V₂Ti₃Si₃ [P6₃/mcm] was studied in PBEsol, where its volume equals 14.0 Å³/atom. Within r²SCAN, Cd2SnO4 [Pbam] is found to have a volume of 12.7 Å³/atom. When Cd2SnO4 (Pbam) is measured, the volume is 12.51 Å³/atom (diffraction).